Compound, Symmetry, System, Theory, Remark, Result, experiment
B2 ScCo, -, -, PET-OMat-S (machine-learned potential), without LO-TO splitting, highest zone-center phonon frequency 215 cm⁻¹, -
PbTe, P63/mmc, +1.2% biaxial strain in the (11-20) plane, LC-ωPBE+SOC, -, volume 34 Å³ per atom, unstrained PbTe (Fm-3m): volume 33.73 Å³/atom (diffraction)
TiNi6P4, P-6m2, -, rVV10, -, formation energy -0.5 eV per atom, -
CrCo5, P4/mmm, -, AM05, doubtful: it includes the strain energy of another functional's geometry, formation energy 0.1 eV per atom, -
TaTiC, Cm, -, r2SCAN meta-GGA, -, electron-phonon coupling constant λ 0.623; electrons' mean free path at 300 K 2.075 nm, -
ordered In0.8Ga0.2As0.2Sb0.8, R3m, -, DFT (PBEsol), -, volume 32 Å³ per atom, -
HgZn2SeTe2, Imm2, -0.5% uniaxial strain along [010], PET-MAD-S 1.6+D3(BJ) (machine-learned potential), without LO-TO splitting, highest zone-center phonon frequency 201 cm⁻¹, -
ordered Mg0.5Cd0.5S, R3m, -, LAK, -, energy relative to the P-4m2 structure 6.69 meV/atom, -
chalcopyrite CdGeP2, I-42d, +1% biaxial strain in the (001) plane, DFT (PBEsol), -, volume 22 Å³ per atom, unstrained CdGeP2 (I-42d): volume 22.15 Å³/atom (diffraction)
ZrPtPdZn, F-43m, -, DFT-LDA, -, formation energy -0.8 eV per atom, -
LuMoO4Br, P-1, -, HSE06 hybrid DFT, -, calculated smallest direct gap 3.392 eV, -
Pd2CuZn, C2/m, -, PET-OMat-S (machine-learned potential), -, shear modulus (Hill average) 49.48 GPa; Young's modulus (Hill average) 133.0 GPa; Poisson's ratio (Hill average) 0.344; longitudinal speed of sound in a polycrystal 4.572 km/s; transverse speed of sound in a polycrystal 2.229 km/s; elastic Debye temperature 307.5 K, -
ordered Mg0.2Cd0.8Te0.4Se0.6, P1, -, vdW-DF3-opt2, -, hole mass (harmonic mean over directions) 0.201 m_e, -
delta-TaNO, -, -1.5% biaxial strain in the (001) plane, PET-OMAD-S (machine-learned potential), -, volume 13 Å³ per atom, unstrained TaNO (P21/c): volume 10.76 Å³/atom (diffraction)
LaPd2Al, R-3m, -, SCAN+rVV10, -, formation energy -1.0 eV per atom, -
ordered Cd0.25Hg0.25Zn0.5Se, Cm, -, r2SCAN+D4, doubtful: it includes the strain energy of another functional's geometry, formation energy -0.6 eV per atom, -